formula  symmetry  system  functional  remark  result  expt.
WS2  -  sheet, two layers, turned 180°, S over S  DFT-HSE06  -  IP 5.9 eV  -
Bi2Na2S3Te  #8  -  DFT-PBE  -  cell volume per atom 27 Å3/atom  -
SSeTi  -  atomically thin sheet, two layers, parallel, Se over S  PBE+D3(BJ)  doubtful  work function 5.5 eV  -
cubic perovskite strontium titanate  -  -  DFT-PBE  -  cell volume per atom 12 Å3/atom  volume = 11.91 Å³/atom (diffraction)
Cd4PdPtZn2  #25  2 + 2 superlattice  DFT-PBE  -  electronic density of states near the Fermi level (within about 0.4 eV) 0.326 states/eV per atom  -
NbSSe  -  atomically thin sheet, two layers, parallel, Se over Nb  rSCAN  -  electronic density of states near the Fermi level (within about 0.2 eV) 0.860 states/eV per atom  -
tantalum diselenide  -  atomically thin sheet, two layers, turned 180°, Se over Ta  SCAN  -  work function 5.6 eV  -
manganese disulfide  -  atomically thin sheet, two layers, turned 180°, S over S  PBE+D3(BJ)  -  a-axis length 3.283 Å; nearest-neighbor distance averaged over all atoms 2.320 Å; vertical height h between the lowest and highest atoms 8.834 Å; vertical separation of the two layer centers 6.154 Å  -
titanium disulfide  -  atomically thin sheet, two layers, parallel, S over Ti  vdW-DF2  -  E_vac − E_CBM 5.9 eV  -
GeRh2Si  #26  3 + 3 superlattice  DFT-r2SCAN  -  computed energy gap 0.0 eV  -
TaV  Cmmm  1 + 1 superlattice  PET-MAD-S 1.6 (machine-learned potential)  -  cell volume per atom 16 Å3/atom  -
CNbSTa  #44  -  DFT-PBEsol  -  heat of formation -0.8 eV/atom  -
TaMoN2  P-6m2  -  PET-OMat-S (machine-learned potential)  -  VRH shear modulus G 184.1 GPa; polycrystalline Young's modulus (Hill) 470.5 GPa; stiffness matrix element C11 601.5 GPa; stiffness matrix element C12 211.5 GPa; stiffness matrix element C13 222.0 GPa; stiffness matrix element C33 673.3 GPa  -
Co6NiPd  Pmm2  1 + 1 superlattice  DFT-PBEsol  -  heat of formation 0.1 eV/atom  -
CGeSi6Sn4  #7  2 + 2 superlattice  DFT-PBEsol  -  mean nearest-neighbour (NN) distance of germanium for a coordination number of 4 2.457 Å; mean nearest-neighbour (NN) distance of carbon for a coordination number of 4 2.024 Å  -
GePbTe2Tl2  -  atomically thin sheet, two layers, parallel, Te over Tl  optB88-vdW  -  electronic density of states near the Fermi level (within about 0.2 eV) 0.144 states/eV per atom; binding energy per unit area between the two layers 0.323 J/m²  -